Computed values

Compound  Space group  Case  Theory  Remark  Result  measured
Ti2SiMoC4  C2/m  -  r²SCAN+D3(BJ)  -  density of states within about 0.2 eV of the Fermi energy 0.288 states/eV per atom  -
CaGaZn2  No. 166  in the CaCu2Ga lattice  optB86b-vdW  -  density of states within about 0.2 eV of the Fermi energy 0.454 states/eV per atom; average vF 6.753 10⁵ m/s  -
WCu5  Amm2  -1.5% biaxial strain in the (100) plane  EV93  -  density of states within about 0.2 eV of the Fermi energy 0.532 states/eV per atom  -
δ-Al3Ni2  P-3m1  +1.5% shear strain between [1-100] and [0001]  HSE06 hybrid DFT  -  density of states within about 0.2 eV of the Fermi energy 0.203 states/eV per atom  -
TiNb3Ga4  Pmm2  +2% biaxial strain in the (001) plane  r²SCAN+SOC  -  density of states within about 0.2 eV of the Fermi energy 0.425 states/eV per atom  -
SnPt2SSe5  P3m1  +3% biaxial strain in the (0001) plane  LDA+SOC  -  density of states within about 0.2 eV of the Fermi energy 0.182 states/eV per atom  -
AlLuPt2  No. 225  in the ScPt2Al lattice  HSE12s  -  density of states within about 0.2 eV of the Fermi energy 0.328 states/eV per atom; average vF 9.754 10⁵ m/s  -
NiSi3Zr  No. 65  pressurized to 12 GPa  HSE06 hybrid DFT  -  density of states within about 0.2 eV of the Fermi energy 0.160 states/eV per atom  -
PdIn  Pm-3m  -3% biaxial strain in the (111) plane  LAK  -  density of states within about 0.2 eV of the Fermi energy 0.317 states/eV per atom; average vF 11.24 10⁵ m/s; strain energy per atom 19.78 meV/atom; half-trace of the in-plane stress tensor (compression negative) -5.407 GPa  -
CuGe4Se3Te2  I4mm  at 1 GPa  DFT-LDA  -  density of states within about 0.2 eV of the Fermi energy 0.419 states/eV per atom  -
Ca2Au4GaGe3  P-4m2  -  r²SCAN-L  -  density of states within about 0.2 eV of the Fermi energy 0.417 states/eV per atom  -
A15 V3Ir  Pm-3n  +1.5% shear strain between [110] and [001]  r2SCAN meta-GGA  doubtful  density of states within about 0.2 eV of the Fermi energy 0.599 states/eV per atom  -
Hf4NbN4  I4/m  at 5 GPa  DFT-LDA  -  density of states within about 0.2 eV of the Fermi energy 0.332 states/eV per atom  -
Ga5RuU  No. 123  +1.2% [110]/[001] shear strain  DFT (PBEsol)  not the ground state  density of states within about 0.2 eV of the Fermi energy 0.836 states/eV per atom; spin polarization P close to the Fermi level 6.26 %; max. atomic spin moment ms 1.305 Bohr magnetons; strain energy per atom 0.736 meV/atom; shearing stress (τ) 1.116 GPa  -
Ag3Sn  No. 194  -  optB88-vdW  -  density of states within about 0.2 eV of the Fermi energy 0.271 states/eV per atom; relative energy E_rel (reference: Pmmn structure) 6.24 meV/atom  -
Pd3S5Se  No. 146  (0001)-plane biaxial strain: +2%, cell clamped out of plane  optB88-vdW  -  density of states within about 0.2 eV of the Fermi energy 0.351 states/eV per atom  -
CaAg2  Imma  +2% biaxial strain in the (001) plane  TPSS  doubtful: the k-mesh, or the interpolation on it, may be too coarse  density of states within about 0.2 eV of the Fermi energy 0.398 states/eV per atom  -
YSc2Sb3  I4/mmm  -  HSE06 hybrid DFT  -  density of states within about 0.2 eV of the Fermi energy 0.097 states/eV per atom  -
AsCrRh  No. 189  ↑↑ spin arrangement  DFT (PBEsol)  -  density of states within about 0.2 eV of the Fermi energy 0.946 states/eV per atom; spin polarization P close to the Fermi level 28.74 %; max. atomic spin moment ms 3.144 Bohr magnetons  AsCrRh (P-62m): ordered moment = 2.21 μB (for Cr, 3.5 K, neutron powder diffraction)
In3Ta5  No. 65  -  v2-sregTM  -  density of states within about 0.2 eV of the Fermi energy 0.561 states/eV per atom  -
AgAlCuPt  No. 47  +0.75% [010]/[100] shear strain  WC  -  density of states within about 0.2 eV of the Fermi energy 0.377 states/eV per atom; average vF 6.993 10⁵ m/s  -
ordered Hf1.5Ti0.5N  No. 38  (001) plane strained biaxially by +1%  r2SCAN meta-GGA  -  density of states within about 0.2 eV of the Fermi energy 0.427 states/eV per atom; half-trace of the in-plane stress tensor (compression negative) 4.477 GPa  -
Al4CoIrRh  No. 38  (001) plane strained biaxially by -1%  DFT (PBEsol)  -  density of states within about 0.2 eV of the Fermi energy 0.411 states/eV per atom; strain energy per atom 3.221 meV/atom; half-trace of the in-plane stress tensor (compression negative) -3.770 GPa  -
cubic perovskite BaNbO3  Pm-3m  at 12 GPa  vdW-DF3-opt2  -  density of states within about 0.2 eV of the Fermi energy 0.234 states/eV per atom  -